First-principles data

PbCu₂GeS₄ (P3₁21); hybrid DFT (HSE06); calculated band gap 2.04 eV [experiment: PbCu2GeS4 (P31): band gap 1.55 eV (powder, diffuse reflectance)]
TlLaO₂ (R-3m); hybrid DFT (HSE06); calculated band gap 2.82 eV
ZrNI (zirconium nitride iodide) (R-3m); r2SCAN+D4; calculated band gap 0.99 eV
CsAg₃Te₂ (C2/m); r2SCAN+rVV10; calculated band gap 0.69 eV
Er₂Ni₂Ga (Immm); DFT (r2SCAN) (remark: 4f levels left out); calculated band gap 0.00 eV
K₂ZnGeO₄ (I-4); hybrid DFT (HSE06); calculated band gap 4.71 eV
GaAlS₃ (R-3m); an optimally tuned hybrid with spin-orbit coupling; calculated band gap 3.33 eV
CuSe3I (Pmna); hybrid DFT (HSE06); calculated band gap 1.89 eV [experiment: CuSe3I (R-3m): band gap 1.95 eV]
BaPd₂Sb₂ (I4/mmm); r2SCAN+rVV10; calculated band gap 0.00 eV
β-carborundum; hybrid DFT (HSE06); calculated band gap 2.23 eV [experiment: band gap 2.3 eV (β, sphalerite, 298 K)]
Hf₂N₂Po (P6₃/mmc); r2SCAN+rVV10; calculated band gap 0.00 eV
Te5O12F6 (P-3); HSE06+D3; calculated band gap 3.64 eV
BaLaAl₄ (F-43m); DFT (r2SCAN); calculated band gap 0.00 eV
Ag2ZnSnS4 (I-4); DD-RSH-CAM with spin-orbit coupling; calculated band gap 2.11 eV
La2Ni5C3 (P4/mbm); DFT (r2SCAN); calculated band gap 0.00 eV
Sr₃Pd₂As₃ (Cmcm); DFT (r2SCAN); calculated band gap 0.00 eV